DFT results

When Ti6HfAl (P-6m2) (biaxial ε∥ = +1%, (0001) plane) is calculated with PBEsol, the density of states within about 0.2 eV of the Fermi level is 0.918 states/eV per atom, the energy relative to the unstrained cell is 2.355 meV/atom and the mean in-plane stress, positive in tension is 2.049 GPa.

We ran rVV10 on WSnPtS6 (Cm) and found that its bulk modulus is 36 GPa.

We ran r²SCAN on MgMnNi4Au2N2 (I4/mmm) (-2% biaxial strain in the (100) plane) (remark: not the ground state; without LO-TO splitting) and found that its highest zone-center phonon is 691 cm⁻¹.

When double perovskite Ba2YSbO6 (Fm-3m) is calculated with HSE06, the theoretical band gap is 5.7 eV.

We ran r²SCAN on ordered Sc0.375In0.375Al0.25N (P2/m) and found that its static dielectric constant is 50.

When iron(II) sulfide (FeS) (P4/nmm) (-1% [100] uniaxial strain) is calculated with HSE06+D3(BJ), the volume is 15 Å³ per atom. In experiments on unstrained FeS (P4/nmm), the volume is 17.03 Å³/atom (298 K, diffraction).

When MgTi2Zn (P4mm) is calculated with HSEsol+SOC, the theoretical band gap is 0.0 eV.

We ran r²SCAN on Ga6As5Sb (Pmm2) and found that its hole mass (harmonic mean over directions) is 0.114 m_e.

We ran SCAN on osmium disilicide (OsSi2) (Fm-3m) and found that its volume is 15 Å³ per atom.

We ran HISS on Sr2Au3Ge (R-3m) (biaxial ε∥ = -0.75%, (0001) plane) and found that its theoretical band gap is 0.0 eV.

When Cu7AgP4 (P-43m) is calculated with r²SCAN, the volume is 14 Å³ per atom.

When TiNbZn2 (P4/mmm) (+1% uniaxial strain along [100]) is calculated with PET-MAD-S 1.6 (machine-learned potential), the volume is 15 Å³ per atom.

We ran r²SCAN on WCo3Al2 (P4/mmm) and found that its density of states within about 0.4 eV of the Fermi level is 0.461 states/eV per atom.

We ran r²SCAN on K2AgRhF6 (Fm-3m) and found that its formation energy is -2.2 eV per atom.

We ran PBEsol+DMFT on Sc2NiIr (Cmmm) and found that its largest lasting moment of a d shell in the paramagnet is 0.095 μB, its largest instantaneous moment of a d shell is 1.008 μB and its mass enhancement of the quasiparticles is 1.156.

When HfZr2Rh (P4/mmm) is calculated with HISS, the density of states within about 0.2 eV of the Fermi level is 0.789 states/eV per atom and the mean Fermi velocity is 3.647 10⁵ m/s.